First-principles data

compound, space group, system, method, remark, result, experiment
AlGa2In3N6, P31m, -, r²SCAN, doubtful: it includes the strain energy of another functional's geometry, E_form -0.46 eV per atom, -
Al2As5Ga2In, Cm, -1% (001) biaxial strain, r2SCAN+D3(BJ), -, orientationally averaged effective hole mass (harmonic average) 0.188 m_0, -
BiSbTe3, R3m, +0.75% [11-20] uniaxial strain, PBE+D3(BJ), -, strain averaged over the two transverse directions -0.265 %, -
GaHgInSe4, Aem2, -, PBEsol, -, atomic volume 26.5 A^3/atom, -
HfN4TiZr2, Pmm2, -, r²SCAN, -, atomic volume 11.4 A^3/atom, -
F3Mn3O4P, R3, -, PBE+U, -, E_form -2.58 eV per atom, -
B1 barium oxide, -, -, PBEsol, -, atomic volume 20.7 A^3/atom, -
HfSSe3Ti, P3m1, +1.5% [11-20] uniaxial strain, PBE+D3(BJ), -, lattice constant a 3.582 Å; c-axis length 11.76 Å; volumetric mass density 6.238 g/cc; ⟨d_NN⟩ 2.559 Å; smallest first-neighbour distance of hafnium 2.518 Å; longest Hf–X distance (X = first-shell neighbor) 2.662 Å, -
O6SnSr2Ti, P4/mmm, -, HSE06, -, theoretical band gap 4.48 eV, -
AlB3Sb4, P-6m2, -, PBE+D3(BJ), -, DOS within ~0.2 eV of E_F 0.320 states/eV per atom, -
VW3, Cmmm, +0.8% biaxial strain in the (010) plane, r2SCAN+SOC, -, atomic volume 15.4 A^3/atom, -
HfO2, P42/nmc, -1% uniaxial strain along [001], PET-OMat-S (machine-learned potential), -, wavenumber of the lowest-lying optical phonon at the Brillouin zone centre (negative if imaginary) 61.80 cm⁻¹, -
AlN2Sc, P4/mmm, -, PBEsol, -, volumetric mass density 4.171 g/cc; ⟨d_NN⟩ 2.147 Å; lattice constant a 3.037 Å; c-axis length 4.315 Å; mean bond length between the Sc site and its 6 nearest neighbours 2.151 Å, -
cubic germanium telluride, Fm-3m, -, PBE, -, Voigt–Reuss–Hill shear modulus 41.93 GPa; E_Hill 98.01 GPa; elastic stiffness constant C11 150.0 GPa; elastic stiffness constant C12 -1.02 GPa; elastic stiffness constant C44 27.66 GPa, "GeTe (R3m): shear modulus = 20 GPa (resonant ultrasound spectroscopy at room temperature), Young's modulus = 50.9 GPa (resonant ultrasound spectroscopy at room temperature)"
GeN4SiSn, Cm, -1% (001) biaxial strain, PBE0@PBE, -, theoretical band gap 3.04 eV, -
FeH2InO4, Pm, -, MACE-MPA-0 (machine-learned potential), not the ground state, Voigt–Reuss–Hill shear modulus 66.71 GPa; E_Hill 168.9 GPa; Poisson's ratio (Hill) 0.266; longitudinal sound velocity v_l (polycrystalline) 6.387 km s⁻¹; transverse wave speed c_T in a polycrystalline solid 3.606 km s⁻¹; θ_D from elastic constants 562.3 K, -
CoCr2FeO6, R3, +1% (11-20) biaxial strain, PBEsol, -, lattice constant a 4.923 Å; c-axis length 13.59 Å; volumetric mass density 5.552 g/cc; ⟨d_NN⟩ 1.917 Å; smallest first-neighbour distance of cobalt 1.945 Å; longest Co–X distance (X = first-shell neighbor) 2.017 Å, -
Na9Sn4, Cmcm, applied [010]–[001] shear of +3%, PET-OMat-S (machine-learned potential), -, energy difference ΔE with respect to the unstrained lattice 0.599 meV atom⁻¹; shearing stress (τ) 0.222 GPa, -
Cl3La2N, Ibam, "ε_biax = +1% in the (001) plane, all other strains zero", HSE06@PBE, -, theoretical minimum vertical band gap 4.810 eV, -
FeNiPdPt, Pmmm, +1.2% (100) biaxial strain, PBEsol, -, DOS within ~0.2 eV of E_F 0.881 states/eV per atom; spin polarization ratio near the Fermi energy -56.28 %; largest atomic spin magnetic moment 3.133 μ_B; energy difference ΔE with respect to the unstrained lattice 2.781 meV atom⁻¹; half-trace of the in-plane stress tensor (compression negative) 2.847 GPa, -
w-boron nitride, P63mc, -3% [11-20] uniaxial strain, PBE+D3, -, energy difference ΔE with respect to the unstrained lattice 16.23 meV atom⁻¹; axial stress under uniaxial loading (tensile positive) -29.99 GPa, -
Cd3Mn2Te5, R-3m, ferromagnetic, PBEsol, -, lattice constant a 4.144 Å; c-axis length 51.08 Å; volumetric mass density 7.117 g/cc; ⟨d_NN⟩ 2.883 Å, -
GeNi2Si, Pmc21, -1% (010) biaxial strain, PBE, -, DOS within ~0.2 eV of E_F 0.286 states/eV per atom; energy difference ΔE with respect to the unstrained lattice 2.277 meV atom⁻¹; half-trace of the in-plane stress tensor (compression negative) -2.720 GPa, -
bismuth niobate (BiNbO4), Cmmm, at a pressure of 8 GPa, PBEsol, -, theoretical band gap 1.10 eV, BiNbO4 (phase not stated) at ambient pressure: band gap = 2.6 eV
C3Ge2Si4Sn, P3m1, at a pressure of 10 GPa, PET-MAD-S 1.6 (machine-learned potential), -, atomic volume 14.2 A^3/atom, -
CuGa6Ir, P-6m2, -, PBEsol, -, DOS within ~0.2 eV of E_F 0.392 states/eV per atom, -
CNNb2, P4/mmm, -0.5% (001) biaxial strain, PET-OMAD-S (machine-learned potential), -, energy difference ΔE with respect to the unstrained lattice 1.240 meV atom⁻¹; half-trace of the in-plane stress tensor (compression negative) -3.754 GPa, -
NaInSnO4, Pmc21, on the lattice of CuInSnO4, r²SCAN, -, theoretical minimum vertical band gap 2.377 eV, -
Ga4N3P, P3m1, -, r²SCAN, -, atomic volume 13.3 A^3/atom, -
CrHfN3Nb, P3m1, +1% [0001] uniaxial strain, PBEsol, -, lattice constant a 3.084 Å; c-axis length 7.392 Å; volumetric mass density 9.966 g/cc; ⟨d_NN⟩ 2.139 Å; smallest first-neighbour distance of nitrogen 2.057 Å; longest N–X distance (X = first-shell neighbor) 2.222 Å, -
SSe2TeZn4, P3m1, +0.8% (0001) biaxial strain, PBEsol+D3(BJ), -, orientationally averaged effective hole mass (harmonic average) 0.273 m_0; energy difference ΔE with respect to the unstrained lattice 0.896 meV atom⁻¹; half-trace of the in-plane stress tensor (compression negative) 1.038 GPa, -
HfSSe, Pm, -0.5% (001) biaxial strain, PBE0@PBE, -, theoretical band gap 1.67 eV, -